Simulation summary

formula & symmetry & case & experiment & theory & result \\
\hline
triclinic SrTiCl$_{6}$ & P-1 & - & - & r2SCAN+rVV10 & density 2.70 g cm⁻³; formation energy with respect to competing phases 37 meV/atom; E$_{coh}$ per atom 4.09 eV per atom \\
LaAgSb2 & P4/nmm & - & plasma energy 5.01 eV (single crystal, in the basal plane, 295 K, reflectivity) & r2SCAN+rVV10, from the Fermi surface & mean plasma frequency 4.37 eV \\
trigonal Ra$_{3}$BaAs$_{2}$ & P-3m1 & - & - & r2SCAN & formation energy from the elements -0.99 eV per atom \\
rhombohedral ZrGe$_{2}$O$_{6}$ & R3 & spin-unpolarized & - & r2SCAN+rVV10 & density 5.45 g cm⁻³; E$_{coh}$ per atom 5.87 eV per atom \\